First-principles data

## Au2CdSiTe4 [I-42m]
HSE12s results
calculated band gap: 0.4 eV

## LaHf2Ga2 [I4/mmm]
LAK results
density of states within about 0.2 eV of the Fermi level: 0.956 states/eV per atom

## Y2NBr3 [C2/m]
DD-RSH-CAM+SOC results
calculated band gap: 4.0 eV

## TaRuCu [I4mm]
PBEsol results
volume: 14 Å³ per atom

## Li2PtAl [F-43m]
HSE06 results
density of states within about 0.2 eV of the Fermi level: 0.297 states/eV per atom
mean Fermi velocity: 9.950 10⁵ m/s

## Cu2InAlTeSe3 [P1]
HSE06 results
volume: 25 Å³ per atom

## RbAuO2 [C2/m]
HSE06+BSE results
binding energy of the lowest direct exciton: 1.977 eV

## beta-molybdenum monoboride [Cmcm], +1% (010) biaxial strain
HSE06 results
density of states within about 0.2 eV of the Fermi level: 0.338 states/eV per atom
mean Fermi velocity: 7.418 10⁵ m/s
energy relative to the unstrained cell: 3.843 meV/atom
mean in-plane stress, positive in tension: 6.229 GPa

## ThSiSe [I4/mmm]
PBEsol results
remark: without LO-TO splitting
highest zone-center phonon: 305 cm⁻¹

## In2ZrF6 [P-3m1], -1.2% (0001) biaxial strain
rVV10 results
volume: 17 Å³ per atom

## AgRhCuSi [F-43m]
r2SCAN-L results
volume: 14 Å³ per atom

## Au3VTe4 [P-43m]
HSE06 results
calculated smallest direct gap: 1.256 eV
hole mass (harmonic mean over directions): 0.300 m_e

## YSc3In2N6 [P3m1]
r2SCAN-L results
hole mass (harmonic mean over directions): 0.449 m_e

## Li2PbSe2 [P-3m1]
HSE06 results
volume: 23 Å³ per atom

## Y2AuGe [Amm2], fixed Y2PdGe cell
HSE06 results
density of states within about 0.2 eV of the Fermi level: 0.318 states/eV per atom
mean Fermi velocity: 4.755 10⁵ m/s

## ScCuS2 [R-3m]
LDA results
calculated smallest direct gap: 1.722 eV
experimental value: ScCuS2 (P3m1): smallest direct gap = 2.3 eV (optical absorption)

## Fr2NbSeI5 [I4mm]
HSE06 results
calculated band gap: 1.4 eV

## AgHg2AlSe2S2 [Cm]
PBEsol results
shear modulus (Hill average): 13.30 GPa
Young's modulus (Hill average): 36.39 GPa
Poisson's ratio (Hill average): 0.368
longitudinal speed of sound in a polycrystal: 3.149 km/s
transverse speed of sound in a polycrystal: 1.439 km/s
elastic Debye temperature: 166.3 K

## PtCd5 [Cmmm], fixed PtAu5 cell
PBEsol results
mean distance to the nearest neighbour: 2.815 Å
mean distance from the Cd site to its 12 nearest neighbours: 2.869 Å

## InGaSTe2 [Cc], -0.5% biaxial strain in the (001) plane
r2SCAN results
static dielectric constant: 11

## ScInAlN3 [P3m1], -2.25% axial strain in the [1-100] direction
LDA results
volume: 10 Å³ per atom

## HfPt2Si2 [I4/mmm], fixed HfNi2Si2 cell
PBEsol results
lowest optical phonon at the zone centre (negative if imaginary): -54.70 cm⁻¹

## Ba3CaAg4Sn4 [C2]
MACE-MPA-0 (machine-learned potential) results
formation energy: -0.5 eV per atom

## KGaGeSe4 [I-4]
PBEsol results
shear modulus (Hill average): 10.10 GPa
Young's modulus (Hill average): 25.58 GPa
elastic constant C11: 38.18 GPa
elastic constant C12: 9.51 GPa
elastic constant C13: 12.01 GPa
elastic constant C33: 23.52 GPa